DFT results

formula & space group & case & observed & theory & result \\
\hline
Ga$_4$AlN$_3$P$_2$ & Cm & - & - & PBEsol & a-axis length 5.917 Å; lattice parameter b 3.416 Å; c-axis length 14.33 Å \\
Mo$_2$S$_3$Se & C2/m & - & - & PBE+D3(BJ) & a-axis length 25.15 Å; lattice parameter b 3.180 Å; c-axis length 5.503 Å; density 5.667 g/cm^3; average nearest-neighbor distance ⟨d$_{NN}$⟩ 2.419 Å; lattice parameter β (conventional cell) 102.2 ° \\
AuCu3-type YIn3 & Pm-3m & - & a = 4.593 Å & PBEsol & a-axis length 4.566 Å \\
mercury zinc sulfide (HgZnS$_2$) & P3m1 & - & - & PBE & a-axis length 4.027 Å; c-axis length 20.01 Å \\
NiCu$_2$Al intermetallic & P3m1 & - & - & PBE & a-axis length 2.662 Å; c-axis length 8.093 Å; density 7.114 g/cm^3; average nearest-neighbor distance ⟨d$_{NN}$⟩ 2.505 Å; shortest nearest-neighbor distance 2.456 Å \\
Ti$_6$C$_5$N & P$\bar{3}$m1 & Hf incorporated on the Ti sublattice (site 3 of 3), doped with 4.17% hafnium & - & r²SCAN & a-axis length 3.065 Å; c-axis length 15.00 Å; average distance from the dopant site to its 6 nearest neighbors 2.220 Å; atomic volume change ΔΩ/Ω$_0$ 1.032 % \\
indium aluminum nitride (InAl$_5$N$_6$) & Cm & - & - & r²SCAN & a-axis length 11.63 Å; lattice parameter b 3.166 Å; c-axis length 7.533 Å \\
cesium thallium bromide (CsTlBr$_3$) & Pm$\bar{3}$m & - & - & PBE & a-axis length 5.867 Å; density 4.745 g/cm^3; average nearest-neighbor distance ⟨d$_{NN}$⟩ 3.176 Å; avg. distance from Br to its 2 NNs 2.933 Å \\